At the DFT (r2SCAN) level, a neutral vacancy on the manganese sublattice in LiMn2Pt5 in No. 65 (Mn-rich conditions) shows a ΔE_f of 2.76 eV.

According to HSEsol, BaZrN2 in P4/nmm has a calculated E_g (direct) of 1.99 eV, a calculated fundamental gap including spin–orbit effects of 1.92 eV, a theoretical density of 6.02 g/cm^3 and a decomposition energy (negative if stable) of -132 meV atom⁻¹. Measurements on it find a smallest direct gap of 1.99 eV (298 K, diffuse reflectance) and a band gap of 1.97 eV (polycrystal, optical absorption edge).

At the DFT (r2SCAN) level, the (3 1 1) surface plane of Hf2C in No. 227 shows a surface energy γ of 2.52 J/m^2.

According to r2SCANh, KBaPtInTe4 in No. 140 has a formation energy per atom of -1.03 eV/atom.

According to the study of doping limits (r2SCAN, against HSE06's band edges), NaCu5As2S8 in No. 6 has a p-type pinning energy relative to the VBM of -0.58 eV and an n-type doping limit below the CBM of 0.32 eV.

At the r2SCAN+rVV10 level, the (01-15) surface plane of SnV2I6 in No. 160 shows a surface energy γ of 0.19 J/m^2.

At the hybrid DFT (HSE06) level, Sc7MoBr12 in No. 148 shows a calculated band gap of 0.37 eV.

According to r2SCANh, CuGa15As15At in Cm has a calculated E_g (direct) of 0.88 eV, a theoretical density of 5.47 g/cm^3 and a decomposition energy (negative if stable) of 79 meV atom⁻¹.

According to DFT (r2SCAN), Fe3Ga2Al in Imma has a theoretical density of 7.17 g/cm^3, a decomposition energy (negative if stable) of 56 meV atom⁻¹, an E_coh of 3.99 eV/atom and an electronic density of states at the Fermi level N(E_F) of 0.37 per eV per atom.

According to DFT (r2SCAN), Mg3NiSi4P8 in No. 5 has a formation energy per atom of -0.42 eV/atom.

At the r2SCAN+rVV10 level, CaLaAsTe in P42/mmc shows a bulk modulus B_0 of 53 GPa.

According to DFT (r2SCAN), HgZn2Si3As6 in Pna21 has a bulk modulus B_0 of 73 GPa.

At the HSE06 with spin-orbit coupling where it matters, at 300 K level, Be2GaPN4 in No. 121 shows an electron density-of-states effective mass (HSE06) of 0.37 m_e.

At the r2SCAN+rVV10 level, CaSc2Se4 in No. 166 shows a total magnetic moment per atom of 0.00 μB per atom.

At the r2SCAN+rVV10 level, Sn4Se9 in No. 12 shows a total magnetic moment per atom of 0.00 μB per atom.

At the r2SCAN+rVV10 level, K2YBiTe4 in No. 10 shows a bulk modulus B_0 of 31 GPa.